| Compound | Symmetry | System | Method | Remark | Volume per atom [Å^3/atom] | lab value |
|---|---|---|---|---|---|---|
| copper selenide Cu3Se2 | R32 | - | GGA-PBEsol | - | 16.2 | Cu3Se2 (P-421m): volume = 17.54 Å³/atom (diffraction) |
| Al2Ge2O7 | C2/c | - | MACE-MPA-0 (machine-learned potential) | - | 11.9 | volume = 11.39 Å³/atom (diffraction) |
| trilithium tantalate | Pmn21 | at 5 GPa | r2SCAN meta-GGA | - | 10.0 | Li3TaO4 (C2/c) at ambient pressure: volume = 9.43 Å³/atom (293 K, diffraction) |
| bismuth diselenide | C2/m | -2.4% uniaxial strain along [010] | GFN1-xTB (tight binding) | - | 23.4 | - |
| cubic perovskite strontium titanium oxide | - | +2.4% biaxial strain in the (111) plane | GGA-PBEsol | - | 12.2 | unstrained SrTiO3 (Pm-3m): volume = 11.91 Å³/atom (diffraction) |
| Hf4CrC2N3 | I4mm | - | GGA-PBEsol | not the ground state | 11.2 | - |
| NbVN2 | Pmm2 | +1% uniaxial strain along [010] | SevenNet-0 (machine-learned potential) | - | 10.2 | - |
| CO2 | P42/mnm | at 1 GPa | vdW-DF3-opt1 | - | 12.5 | CO2 (Pa-3) at ambient pressure: volume = 14.82 Å³/atom (150 K, diffraction) |